compound, symmetry, case, functional, remark, ΔHf [eV/atom], observed
Cu2FeF5, C2/c, -, PBE+U, -, -1.9, -
Mo2WN3, Cmc21, -, MACE-MPA-0 (machine-learned potential), -, -0.3, -
Sn2GePb5, Pmm2, -, DFT-PBE, doubtful: it includes the strain energy of another functional's geometry, 0.2, -
tantalum diselenide (TaSe2), P63/mmc, -, DFT (LDA), -, -0.8, -
KPb2O6I, Fm-3m, -, DFT-PBE, -, -0.8, -
In4Te2SeS, -, 2D slab, DFT-PBEsol, -, -0.3, -
ScTaO4, P-4m2, -, DFT-PBEsol, -, -3.1, -
MgCdZn4O6, Cm, -, DFT-PBEsol, -, -1.7, -
In3Ga3N4As2, P3m1, -, DFT (LDA), -, -0.1, -
CsRbSnI6, F-43m, -, DFT-r2SCAN, doubtful: it includes the strain energy of another functional's geometry, -1.2, -
Cr6RuCoN2, P4/mmm, -, SevenNet-l3i5 (machine-learned potential), -, -0.2, -
AgAsF4, Cmmm, -, DFT-PBE, doubtful: it includes the strain energy of another functional's geometry, -1.6, -
Mg5Zn2O7, C2/m, -, WC, doubtful: it includes the strain energy of another functional's geometry, -2.6, -
magnesium phosphide (Mg3P2), Pn-3m, -, DFT (LDA), -, -0.3, Mg3P2 (Ia-3): formation enthalpy = -464 kJ/mol (298 K)
beta-quartz silicon dioxide, -, -, DFT (LDA), doubtful: it includes the strain energy of another functional's geometry, -3.0, SiO2 (amorphous): formation enthalpy = -903.49 kJ/mol (298.15 K)
Ga2AlNAs2, Imm2, -, PET-OMat-S (machine-learned potential), -, -0.3, -
Cs5RbCl6, P-3m1, -, PBE+D3(BJ), -, -2.2, -
SbScSeTe2, -, sheet, PET-OMAD-S (machine-learned potential), -, -0.7, -
AgSb2AlSe5, P3m1, -, TPSS, doubtful: it includes the strain energy of another functional's geometry, -0.3, -
PtCuAl3, I4mm, -, DFT-PBE, -, -0.4, -
nickel monoaluminide (NiAl), P-6m2, -, MACE-MPA-0 (machine-learned potential), -, -0.4, NiAl (Pm-3m): formation enthalpy = -118 kJ/mol
TiCu, P-6m2, -, DFT-PBE, -, 0.1, TiCu (P4/nmm): formation enthalpy = -22.25 kJ/mol (calorimetry)
BiSe, P21/c, -, PET-OMAD-S (machine-learned potential), doubtful: it includes the strain energy of another functional's geometry, -0.2, BiSe (P-3m1): formation enthalpy = -46.1 kJ/mol (298.15 K)
MnVAs2, P-3m1, -, DFT-PBEsol, -, -0.4, -
TaWSe4, P-6m2, -, MACE-MPA-0 (machine-learned potential), doubtful: it includes the strain energy of another functional's geometry, -0.7, -
LiFe6Ga4, R-3m, -, MACE-MPA-0 (machine-learned potential), -, -0.2, -
IrNi2Si6, Immm, -, optB86b-vdW, -, -0.4, -
La2ScAlO6, R-3, -, BLYP, doubtful: it includes the strain energy of another functional's geometry, -3.6, -
Li3In2, R-3m, -, DFT (LDA), doubtful: it includes the strain energy of another functional's geometry, -0.4, "formation enthalpy = -130.5 kJ/mol (298 K, solution calorimetry in liquid tin)"
TaNbCN, P3m1, -, DFT-PBEsol, -, -0.4, -
YInF6, P4/mmm, -, DFT-PBEsol, -, -3.3, -
YScInN3, Pmmm, -, PET-MAD-S 1.6+D3(BJ) (machine-learned potential), -, -1.4, -